{"compound": "HfPtSi", "space_group": "Pnma", "system": "+1% biaxial strain in the (001) plane", "method": "PBE", "calculated E_gap [eV]": 0.00}
{"compound": "Mo2SSe3", "system": "two-dimensional (2D) nanosheet, +1% uniaxial strain in its plane, at right angles to a shortest lattice vector", "method": "r2SCAN", "remark": "doubtful", "valence band maximum below the vacuum level [eV]": 5.49}
{"compound": "AlB4N4P", "space_group": "R3m", "system": "-0.75% biaxial strain in the (0001) plane", "method": "MACE-MPA-0 (machine-learned potential)", "volume [Å³ per atom]": 7.9}
{"compound": "WMoSe4", "space_group": "P-6m2", "experiment": "Mo0.5W0.5Se2 (monolayer, P63/mmc): optical gap 1.65 eV (monolayer, 12 K, photoluminescence)", "method": "PBE+D3(BJ)", "calculated E_gap [eV]": 0.77}
{"compound": "germanium-II", "method": "r2SCAN", "D(E) averaged from about 0.2 eV below to about 0.2 eV above E_F [states/eV per atom]": 0.365, "average v_F [10⁵ m/s]": 14.09}
{"compound": "AuLi5Cl6", "space_group": "R3", "system": "+2.4% uniaxial strain along [0001], other dimensions held", "method": "PBE", "nearest-neighbor distance averaged over all atoms [angstrom]": 2.410, "d_min(Cl–first shell) [angstrom]": 2.398, "d_max from Cl to its first coordination shell [angstrom]": 2.658}
{"compound": "Mg2CdZnS4", "space_group": "Pm", "system": "+2.25% biaxial strain in the (010) plane", "method": "HSE06@PBE", "calculated E_g (direct) [eV]": 2.921}
{"compound": "LaNi2Ge2", "space_group": "I4/mmm", "system": "at 8 GPa", "experiment": "LaNi2Ge2 (I4/mmm) at ambient pressure: band gap 0 eV (a metal, no gap)", "method": "LDA", "calculated E_gap [eV]": 0.00}